With MS0, we obtain for CaNiSiGe2 [I4mm] a calculated band gap of 0.00 eV.
With TPSSh, we obtain for Ru4Al3In9 [P1] (+2.4% biaxial strain in (001), no Poisson relaxation) a calculated band gap of 0.37 eV.
Calculations on Mg2B3 [C2/m] with DFT-PBEsol yield a calculated band gap of 0.00 eV.
With rev-vdW-DF2, we obtain for Ru3Zn [Pmmm] a calculated band gap of 0.00 eV.
Calculations on Zr2Zn3Si [Pmm2] (constrained to the Zr2Zn3Ga lattice) with SG4 yield a calculated band gap of 0.00 eV.
With rVV10, we obtain for YFI2 [P63/mmc] (-3% biaxial strain in the (11-20) plane) a calculated band gap of 2.40 eV.
With DFT-HSE06, we obtain for Pb2SeTe [Pmm2] (+0.8% [010] uniaxial strain) a calculated band gap of 0.84 eV. Measurements on unstrained PbSe0.5Te0.5 (alloy, Fm-3m) find a band gap of 0.3 eV (300 K, optical gap).
Calculations on Mg2PbSiSb4 [I-4] (+0.8% biaxial strain in the (001) plane) with vdW-DF2 yield a calculated band gap of 0.00 eV.
With r2SCAN+SOC, we obtain for Ti2WPd3Ge3 [Amm2] a calculated band gap of 0.00 eV.
With evGW0@r2SCAN, we obtain for Mg2Zn2SeS3 [C2] a calculated band gap of 4.32 eV.
With PBEsol+DMFT, we obtain for NbRh2Cu [Fm-3m] a calculated band gap of 0.00 eV.
Calculations on GeSbS3 [R-3] with HSE06+D3(BJ) yield a calculated band gap of 1.03 eV.
Calculations on SrBa3S4 [R-3m] (constrained to the SrPb3S4 lattice) with WC yield a calculated band gap of 1.76 eV.
Calculations on zinc blende magnesium sulfide with B3LYP yield a calculated band gap of 4.88 eV.
With DFT-PBEsol, we obtain for CdPbF6 [R-3] a calculated band gap of 2.35 eV.
With DFT-HSE06, we obtain for HfFeGa5 [P4/mmm] (-2.4% [100] uniaxial strain) a calculated band gap of 0.00 eV.